Calculated properties

ScLuAl2O6 [I-42m] / r²SCAN / electron effective mass 1.19 m_e
HfZr3Nb2N6 [P3m1] / GGA-PBEsol / formation energy -1.67 eV/atom
Cd5ZnS3Se3 [P3m1] / PBE+D4 / volume 26.2 Å³/atom
iron difluoride [P42/mnm] / r²SCAN / volume 12.0 Å³/atom [observed: volume = 12.16 Å³/atom (diffraction)]
DyTaO4 [P2/c], -1% uniaxial strain along [010] / GGA-PBEsol (remark: not the ground state) / volume 12.1 Å³/atom [observed: unstrained DyTaO4 (P2/c): volume = 12.36 Å³/atom (diffraction)]
FeScO3 [R32] / rigid-ion Morse (force field) (remark: not the ground state) / volume 10.7 Å³/atom
Sc2AlN3 [I4/mmm], +2% uniaxial strain along [110] / r²SCAN / energy relative to the unstrained cell 4.087 meV/atom / uniaxial stress, positive in tension 6.064 GPa
cubic perovskite lanthanum scandium oxide / MACE-MPA-0 (machine-learned potential) / formation energy -3.49 eV/atom
SnCdSSe [Pm], -1.5% (001) biaxial strain / rev-vdW-DF2 / longest distance from S to its first shell of neighbours 3.144 Å / strain normal to the (001) plane 0.718 %
Co2Ti2NiCuAl6 [Pmm2] / MACE-MPA-0 (machine-learned potential) (remark: without LO-TO splitting) / highest zone-center phonon 379 cm-1
Pb6SeTe5 [P2/m], shear strain of +3% between the [100] and [001] directions / GGA-PBEsol / mean distance to the nearest neighbour 3.132 Å / shortest distance from Se to its first shell of neighbours 3.051 Å / longest distance from Se to its first shell of neighbours 3.127 Å
SiIrGe [P63/mmc] / GGA-PBEsol / volume 14.7 Å³/atom
Cd3SeTe2 [P3m1] / AM05 / volume 32.6 Å³/atom
ZrCo3Si7 [R-3c] / GGA-PBE / formation energy -0.49 eV/atom
WSiC2 [P63mc] / PET-MAD-S 1.6 (machine-learned potential) / volume 11.4 Å³/atom
Mg3CdO4 [Pm-3m] / HSE06@PBE / calculated smallest direct gap 4.768 eV
ScAlO3 [R3c] / GGA-PBE / volume 10.1 Å³/atom [observed: ScAlO3 (Pnma): volume = 9.30 Å³/atom (283 K, diffraction)]
PMnO3 [P4mm] / rev-vdW-DF2 (remark: not the ground state) / formation energy -1.01 eV/atom
ZnAl2S4 [Fd-3m], +1.6% uniaxial strain along [110] / PET-OMat-S (machine-learned potential) / energy relative to the unstrained cell 1.627 meV/atom / uniaxial stress, positive in tension 1.831 GPa
Zn2SSe [P63mc] / PET-MAD-S 1.6 (machine-learned potential) (remark: without LO-TO splitting) / highest zone-center phonon 322 cm-1
SiGe [Cm], +3.6% (001) biaxial strain / GGA-PBEsol / lattice constant a 13.50 Å / lattice constant b 4.074 Å / lattice constant c 6.683 Å / density 3.717 g/cm³ / mean distance to the nearest neighbour 2.421 Å / shortest distance from Ge to its first shell of neighbours 2.413 Å
MnGa [P4/mmm], on the lattice of TiGa / LDA / magnetic moment 1.30 μB/atom
MgZnO2 [P3m1], ordering with P3m1 symmetry, 12% of pairs unlike / GGA-PBEsol / volume 11.9 Å³/atom
Ge2PBr, nanosheet, +2% in-plane biaxial strain / r²SCAN / hole mass (harmonic mean over directions) 0.287 m_e